First-principles data

Compound	Symmetry	Case	Method	Remark	Result	measured
SnSi	-	(100)-oriented slab, ≈11 Å thick, Si → Ge substitution at the outermost Si sites	PBE	-	average nearest-neighbor distance 2.774 angstrom; thickness d from the bottommost to the topmost atom 8.535 angstrom; separation between a replacement atom and the closest atom in the rest of the thin film 2.820 angstrom	-
CsSrCl3	Cmcm, No. 63	-	MACE-MPA-0 (machine-learned potential)	-	formation enthalpy -2.42 eV per atom	-
Bi2O2Se	I4/mmm	-	PBE0@PBE	-	calculated E_gap 1.84 eV	-
GeSb2SeTe3	R3m, No. 160	-	SCAN	doubtful: the gap is so narrow that the bands may be inverted	m_h* (harmonic average over directions) 0.224 m₀	-
InGa3Al2N6	Cm, No. 8	-	r2SCAN	-	calculated max. energy gap near E_F 2.258 eV; calculated energy of the lowest unoccupied state relative to the highest occupied state 2.258 eV	-
HfTa3C4	Pm-3m, No. 221	P incorporated on the C sublattice (next to 2 Hf and 4 Ta), 1/16 substitution	r2SCAN	-	N(E) within ~0.4 eV of E_F 0.300 states/eV per atom	-
RuB2	Pmmn	(100) surface, 4.3 Å film	PBEsol	doubtful	WF 5.01 eV	-
Hg4ZnSeTe4	R3m, No. 160	(11-20) surface, 9.0 Å thin film	PBEsol	-	electron affinity (EA) 4.29 eV	-
alpha-ZrSi	Pnma, No. 62	-	PBE	-	a 7.018 angstrom; b 3.804 angstrom; length of lattice vector c 5.322 angstrom; crystallographic density D_x 5.577 g/cm^3; average nearest-neighbor distance 2.610 angstrom; minimum atomic pair distance r_min 2.477 angstrom	a = 6.968, b = 3.778, c = 5.291 Å (diffraction, on the paper's own axes), density 5.66 g/cm³ (FeB type)
Al4SbP3	P-43m	-	PET-OMAD-S (machine-learned potential)	-	atomic volume 22.4 Å³/atom	-
D022 TiAl3	-	Hf incorporated on the Ti sublattice, 1/9 substitution	RPBE	doubtful: it includes the strain energy of another functional's geometry	substitution energy E_sub 0.14 eV	-
In5GaAl2P8	Amm2, No. 38	-	PBE	-	crystallographic density D_x 4.059 g/cm^3; average nearest-neighbor distance 2.448 angstrom; a 8.174 angstrom; b 8.175 angstrom; length of lattice vector c 11.58 angstrom; mean Ga–neighbor distance (4 nearest neighbors) 2.422 angstrom	-
BiSb3Se3Te3	-	neutral antisite Se on the Te sublattice (site 3 of 3) in a sheet, supercell of 20 atoms	HSE06	-	calculated max. energy gap near E_F 0.833 eV; calculated energy of the lowest unoccupied state relative to the highest occupied state 0.833 eV	-
antifluorite K2Te	-	-	PBE	-	calculated smallest direct gap 2.216 eV	-
MnFeO3	R3c, No. 161	-	LAK	not the ground state; doubtful: it includes the strain energy of another functional's geometry	formation enthalpy -1.94 eV per atom	-
MgZnO2	P4/mmm, No. 123	-	PBE	-	a 3.039 angstrom; length of lattice vector c 4.289 angstrom; crystallographic density D_x 5.100 g/cm^3; average nearest-neighbor distance 2.144 angstrom; minimum atomic pair distance r_min 2.144 angstrom	-